B₆Ta₅ [Cmmm, #65] by r2SCAN → bulk modulus B0 306 GPa
Cd₃Cu₂P₁₀ [R3m, #160] by r2SCAN, harmonic → lowest Γ-point optical phonon frequency (r2SCAN, negative if imaginary) 60 1/cm, r2SCAN wavenumber of the highest optical mode at Γ excluding the non-analytical term 474 1/cm, min. cell-doubling phonon freq. (r2SCAN, imaginary as negative) 45 1/cm, softest unstable phonon frequency calculated with the r2SCAN functional (negative, or 0 if there is none) 0 1/cm, maximum phonon frequency (r2SCAN) 480 1/cm, phonon DOS centroid (r2SCAN) 251 1/cm
rocksalt ClLi by r2SCAN → mean atomic volume 17 Å³ per atom; vs experiment: volume 17.00 Å³/atom (diffraction)
I₆Rb₂Si [Fm-3m, #225] by r2SCAN+rVV10 → bulk modulus B0 15 GPa